## ordered Mg0.5Zn0.5O(11-20) slab [#160], 9.8 Å film
PBE results
computed minimum direct energy gap: 1.973 eV
measured: Mg0.5Zn0.5O (alloy, P63mc): band gap 4.5 eV (film)

## β-Si3N4
HSE06@PBE results
computed minimum direct energy gap: 6.116 eV
measured: Si3N4 (c (cubic), Fd-3m): band gap 4.8 eV